Computed values

B2 Ca1 La1 Pd8 (P6/mmm, no. 191)
functional: r2SCAN meta-GGA
imaginary dielectric function ε_2 (interband only) at 0.5 eV: 48
imaginary dielectric function ε_2 (interband only) at 0.75 eV: 39
imaginary dielectric function ε_2 (interband only) at 1 eV: 40
imaginary dielectric function ε_2 (interband only) at 1.25 eV: 31
imaginary dielectric function ε_2 (interband only) at 1.5 eV: 29
imaginary dielectric function ε_2 (interband only) at 2 eV: 22

Mg6In3Al (P-3m1)
functional: r2SCAN meta-GGA
ratio of absorption cross-section to particle volume for a small sphere suspended in water at wavelengths of 400 to 700 nm: 5.2 μm²/μm³
ratio of absorption cross-section to particle volume for a small sphere suspended in water at wavelengths of 700 to 1350 nm: 1.2 μm²/μm³

Fe3 Ga2 Ir3 (Pmmm, no. 47), 193Ir Mössbauer spectrum
functional: r2SCAN meta-GGA
average isomer shift relative to Ir metal: -0.47 mm/s

As4 Ni2 Sr3 (C2/m, no. 12)
functional: r2SCAN meta-GGA
ΔH_f: -0.92 eV/atom

Li1 S2 Si1 (P2/m, no. 10)
functional: r2SCAN meta-GGA
zz component of the Si electric-field-gradient tensor in its principal axis system: -4.58 ×10²¹ V/m²
asymmetry parameter η of the Si EFG tensor: 0.56

Fe1 Mn3 (Pmmm, no. 47)
functional: r2SCAN meta-GGA
reflection dip wavelength λ_dip: 470 nm
reflectance at the dip minimum: 51 %

GdSb2O4Cl (P4/mmm)
functional: r2SCAN meta-GGA
ΔH_f: -2.15 eV/atom

Sc1 Zn1 Zr2 (I4/mmm, no. 139)
functional: r2SCAN meta-GGA
ratio of absorption cross-section to particle volume for a small sphere suspended in water at wavelengths of 400 to 700 nm: 17 μm²/μm³
ratio of absorption cross-section to particle volume for a small sphere suspended in water at wavelengths of 700 to 1350 nm: 4.8 μm²/μm³

Zr2Fe3Ni4 (C2/m)
functional: r2SCAN meta-GGA
saturation magnetic polarisation J_s: 0.75 T
spin polarization of the density of states at the Fermi level: -33 %

K2PaI8 (C2/m)
functional: r2SCAN+rVV10
V/N: 49.3 Å^3/atom

Co3B (tricobalt boride) (Cmcm, no. 63)
functional: r2SCAN + spin-orbit coupling
magnetocrystalline anisotropy constant: 0.99 MJ/m³
magneto-crystalline anisotropy energy E_MCA: 0.076 meV per magnetic atom
magnetic anisotropy field H_K: 1.8 T
dimensionless magnetic hardness (κ): 0.81
upper bound on (BH)_max: 380 kJ/m³
spin magnetization: 1.38 T
observed: Co3B (Fe3C type, Pnma): saturation moment per atom = 0.833 μB

C1 Pu1 Rh3 (Pm-3m, no. 221)
functional: r2SCAN meta-GGA
ΔH_f: -0.33 eV/atom

In1 Li1 Mg1 Mo3 O12 (P-1, no. 2)
functional: r2SCAN meta-GGA
stiffness coefficient c45: -2.7 GPa
stiffness coefficient c46: -0.2 GPa
stiffness coefficient c56: -1.5 GPa

Sc2ZrCu (P4/mmm)
functional: r2SCAN meta-GGA
Sc 3d orbital occupancy per atom: 1.9
occupied Sc 3d band center relative to the Fermi level: -1.36 eV
Zr 4d orbital occupancy per atom: 3.3
occupied Zr 4d band center relative to the Fermi level: -0.98 eV
Cu 3d orbital occupancy per atom: 9.7
occupied Cu 3d band center relative to the Fermi level: -3.28 eV

Zr2I3Cl3 (Amm2)
functional: r2SCAN+rVV10
ΔE(VB1–VB2): 2.41 eV

O1 Sc2 Zr1 (Cmmm, no. 65)
functional: r2SCAN meta-GGA
mean atoms-in-molecules (AIM) basin volume for Sc: 15.7 Å³
mean atoms-in-molecules (AIM) basin volume for Zr: 28.6 Å³
mean atoms-in-molecules (AIM) basin volume for O: 11.4 Å³

Pd7 Rh1 (Fm-3m, no. 225)
functional: r2SCAN meta-GGA
bulk modulus −V(∂P/∂V): 184 GPa

In1 P1 Sr1 (P3m1, no. 156)
functional: r2SCAN+rVV10
V/N: 28.1 Å^3/atom

Co2 La1 Si2 (P4/nmm, no. 129)
functional: r2SCAN meta-GGA
V/N: 15.8 Å^3/atom
observed: Co2 La1 Si2 (I4/mmm): volume = 16.27 Å³/atom (diffraction)

SbSCl9 (trichlorosulfonium hexachloroantimonate) (R-3m, no. 166)
functional: r2SCAN+rVV10
V/N: 26.3 Å^3/atom

Pd1 S3 Y4 (Cmmm, no. 65)
functional: r2SCAN meta-GGA
ΔH_f: -1.89 eV/atom

Li6TeO6 (lithium orthotellurate) (R-3, no. 148)
functional: r2SCAN shifted to the HSE06 gap
refractive index in the long-wavelength limit: 1.69
electronic dielectric constant: 2.87
n at 589 nm: 1.72
birefringence Δn at long wavelengths: 0.004
optical birefringence at 589 nm: 0.005
V-number: 49

Hf1 Pm2 Rb2 Te6 (C2/m, no. 12)
functional: r2SCAN+rVV10
remark: 4f levels left out
energy above the ground-state hull: 38 meV/atom
crystal density: 5.43 g/cm³
ΔE_f with SOC: -1.431 eV/atom

TiNiRuGa (F-43m)
functional: r2SCAN meta-GGA
ratio of absorption cross-section to particle volume for a small sphere suspended in water at wavelengths of 400 to 700 nm: 8.4 μm²/μm³
ratio of absorption cross-section to particle volume for a small sphere suspended in water at wavelengths of 700 to 1350 nm: 3.7 μm²/μm³